spinel ZnCr2O4 by r²SCAN0 => elastic constant C33 305 GPa, elastic constant C44 107 GPa, elastic constant C66 107 GPa
hcp Ru by r²SCAN+D4 => elastic constant C33 705 GPa, elastic constant C44 201 GPa, elastic constant C66 209 GPa [lab value: C33 = 624 GPa (hcp, 300 K), C44 = 180.6 GPa (hcp, single crystal, 298 K, adiabatic), C66 = 191.3 GPa (hcp, single crystal, 173 K)]
rhodochrosite (MnCO3) in R-3c by PBE+U => elastic constant C33 109 GPa, elastic constant C44 35.3 GPa, elastic constant C66 53.7 GPa [lab value: C33 = 133 GPa (Brillouin scattering), C44 = 44.5 GPa (Brillouin scattering), C66 = 66 GPa (Brillouin scattering)]
ErPdSb in No. 216 by LDA => elastic constant C33 177 GPa, elastic constant C44 57.3 GPa, elastic constant C66 57.3 GPa
LaNiO2 in P4/mmm by r²SCAN+U => elastic constant C33 256 GPa, elastic constant C44 43.4 GPa, elastic constant C66 95.1 GPa
α-AgGaO2 in No. 166 by rev-vdW-DF2 => elastic constant C33 410 GPa, elastic constant C44 15.4 GPa, elastic constant C66 74.6 GPa
helvine (Be3Mn4Si3O12S) by BLYP => elastic constant C33 157 GPa, elastic constant C44 54.1 GPa, elastic constant C66 54.1 GPa
alpha-WB in No. 141 by MS2 => elastic constant C33 623 GPa, elastic constant C44 232 GPa, elastic constant C66 270 GPa
Na in Im-3m by revPBE+D3 => elastic constant C33 10.2 GPa, elastic constant C44 7.3 GPa, elastic constant C66 7.3 GPa [lab value: C44 = 4.19 GPa (single crystal, 299 K, adiabatic)]
half-Heusler NbFeSb by rev-vdW-DF2 => elastic constant C33 320 GPa, elastic constant C44 66.1 GPa, elastic constant C66 66.1 GPa
zinc-blende GaP in F-43m by revTPSS => elastic constant C33 129 GPa, elastic constant C44 65.5 GPa, elastic constant C66 65.5 GPa [lab value: C44 = 70.3 GPa (cubic)]
V2GeC MAX phase by optB88-vdW => elastic constant C33 274 GPa, elastic constant C44 145 GPa, elastic constant C66 80.1 GPa
kosmochlor (NaCrSi2O6) by optB86b-vdW => elastic constant C33 274 GPa, elastic constant C44 66.5 GPa, elastic constant C66 96.8 GPa
β-NiAl by r²SCANh => elastic constant C33 248 GPa, elastic constant C44 132 GPa, elastic constant C66 132 GPa [lab value: C44 = 116.8 GPa (single crystal)]
Ti3GeC2 in No. 194 by AM05 => elastic constant C33 351 GPa, elastic constant C44 147 GPa, elastic constant C66 141 GPa
HfGeO4 in No. 88 by HSE06 => elastic constant C33 340 GPa, elastic constant C44 84.3 GPa, elastic constant C66 116 GPa
rock-salt CaO in No. 225 by r²SCAN0 => elastic constant C33 242 GPa, elastic constant C44 83.0 GPa, elastic constant C66 83.0 GPa [lab value: C44 = 81 GPa (NaCl type, single crystal, 298 K)]
Ni31Si12 in No. 150 by B3LYP => elastic constant C33 233 GPa, elastic constant C44 48.3 GPa, elastic constant C66 46.4 GPa
rutile MgF2 by PBE => elastic constant C33 187 GPa, elastic constant C44 50.1 GPa, elastic constant C66 85.8 GPa [lab value: C33 = 205.3 GPa (298 K, ultrasonic pulse superposition), C44 = 55.2 GPa (single crystal, 298 K, ultrasonic pulse), C66 = 95.5 GPa (tetragonal, single crystal, 298 K)]
Zr2InC MAX phase in No. 194 by r²SCAN+D3 => elastic constant C33 242 GPa, elastic constant C44 82.3 GPa, elastic constant C66 102 GPa
corundum-type Ti2O3 by vdW-DF-cx => elastic constant C33 322 GPa, elastic constant C44 97.1 GPa, elastic constant C66 87.1 GPa
rock-salt CaTe in Fm-3m by B3LYP => elastic constant C33 76.7 GPa, elastic constant C44 20.8 GPa, elastic constant C66 20.8 GPa
K2SO4 in Pnma by LDA => elastic constant C33 72.5 GPa, elastic constant C44 13.5 GPa, elastic constant C66 23.2 GPa
ulexite (NaCaB5O6(OH)6·5H2O) by vdW-DF2 => elastic constant C33 62.0 GPa, elastic constant C44 17.7 GPa, elastic constant C66 12.6 GPa